{"formula": "HfTlAlBi2", "sg": "P-4m2, #115", "case": "under biaxial strain of -2.4% in the (100) plane, other dimensions fixed", "xc": "DFT (LDA)", "theoretical VBM–CBM gap [eV]": 0.00}
{"formula": "In2GaBi3S9", "case": "sheet", "xc": "DFT-PBEsol", "remark": "doubtful", "electron affinity (EA) [eV]": 4.66}
{"formula": "Co2FeAl", "sg": "Fm-3m", "xc": "DFT-PBE", "average vF [10⁵ m/s]": 6.422, "Voigt–Reuss–Hill shear modulus [GPa]": 101.1, "E_VRH [GPa]": 257.4, "C11 [GPa]": 269.1, "C12 [GPa]": 149.0, "C44 [GPa]": 143.2}
{"formula": "B1 strontium telluride", "case": "biaxial ε∥ = -1.5%, (001) plane", "xc": "SevenNet-0 (machine-learned potential)", "volume [Å3/atom]": 37.2}
{"formula": "YGaO3", "sg": "R-3, #148", "case": "R-3 configuration, 43% heteroatomic pairs", "xc": "DFT-PBEsol", "volume [Å3/atom]": 12.1}
{"formula": "SnO2 (tin dioxide)", "sg": "P3221, #154", "case": "at 4 GPa", "measured": "SnO2 (P42/mnm) at ambient pressure: volume 11.92 Å³/atom (diffraction)", "xc": "rigid-ion Morse (force field)", "volume [Å3/atom]": 13.8}
{"formula": "Sr2Nb2O7 (strontium pyroniobate)", "sg": "Cmc21, #36", "case": "biaxial ε∥ = -0.5%, (100) plane", "measured": "unstrained Sr2Nb2O7 (Cmc21): volume 13.58 Å³/atom (diffraction)", "xc": "PET-OMAD-S (machine-learned potential)", "volume [Å3/atom]": 13.6}
{"formula": "SO2", "sg": "Pmc21", "measured": "SO2 (phase not stated): density 1.928 g/cm³ (82 K)", "xc": "PBE+D3(BJ)", "mass per unit volume [g/cm^3]": 2.455, "nearest-neighbor distance averaged over all atoms [Å]": 1.537, "a [Å]": 4.864, "c-axis length [Å]": 7.744, "average of the 3 shortest interatomic distances from the S site [Å]": 1.616}
{"formula": "SnO (tin monoxide)", "sg": "Pmn21, #31", "case": "[001]–[100] shear strain: +1.8%", "xc": "PBE+D3(BJ)", "minimum optical phonon frequency ω_min at the Γ point (imaginary modes negative) [cm⁻¹]": 95.68, "average electronic part of the relative permittivity": 7.475}
{"formula": "Na2Cr3GaO8", "sg": "C2/c, #15", "xc": "PBE+U", "a [Å]": 10.52, "b lattice parameter [Å]": 6.120, "c-axis length [Å]": 10.70, "cell angle beta (conventional cell) [deg]": 109.9}
{"formula": "fluorite-type cobalt disilicide", "sg": "Fm-3m, #225", "xc": "PW91", "remark": "without LO-TO splitting", "maximum zone-center phonon frequency (no LO-TO splitting) [cm⁻¹]": 326}
{"formula": "Ta3W3C4", "sg": "P3m1, #156", "xc": "MACE-MPA-0 (machine-learned potential)", "formation energy [eV atom⁻¹]": -0.26}
{"formula": "EuSi2", "sg": "I41/amd", "measured": "EuSi2 (P6/mmm): volume 21.24 Å³/atom (diffraction)", "xc": "CHGNet 0.3.0 (machine-learned potential)", "volume [Å3/atom]": 20.8}
{"formula": "TaMo", "sg": "Pm-3m, #221", "xc": "DFT-PBE", "bulk modulus [GPa]": 239}
{"formula": "In4Te5O", "sg": "Cm, #8", "xc": "mBJ", "theoretical VBM–CBM gap [eV]": 1.40}
{"formula": "CuGaSi", "sg": "P4/nmm, #129", "case": "biaxial ε∥ = -3%, (001) plane", "xc": "PET-MAD-S 1.6 (machine-learned potential)", "energy difference ΔE with respect to the unstrained lattice [meV per atom]": 6.943, "average of the two in-plane principal stresses (tension taken as positive) [GPa]": -2.383}